DFT results

[DFT-PBEsol] InB3N2P2 [Amm2]: E_form = 0.08 eV/atom
[rev-vdW-DF2] Mg3HgTe4 [R3m]: E_form = -0.67 eV/atom
[DFT-r2SCAN] NbSe2 [I4_1/amd] (remark: doubtful: it includes the strain energy of another functional's geometry): E_form = -0.73 eV/atom
[PET-MAD-S 1.6 (machine-learned potential)] ordered Sc0.5Al0.5N [R-3m]: E_form = -1.80 eV/atom
[MACE-MPA-0 (machine-learned potential)] InGaAlP3 [Imm2]: E_form = -0.42 eV/atom
[PW91] ordered In0.4Al0.6Bi [R3m]: E_form = 0.05 eV/atom
[LAK] Hf3CN2 [C2/m] (remark: doubtful: it includes the strain energy of another functional's geometry): E_form = -1.64 eV/atom
[PET-OMat-S (machine-learned potential)] L12 FePd3 [Pm-3m]: E_form = -0.11 eV/atom; vs measured: formation enthalpy -63.99 kJ/mol (high-temperature direct synthesis calorimetry)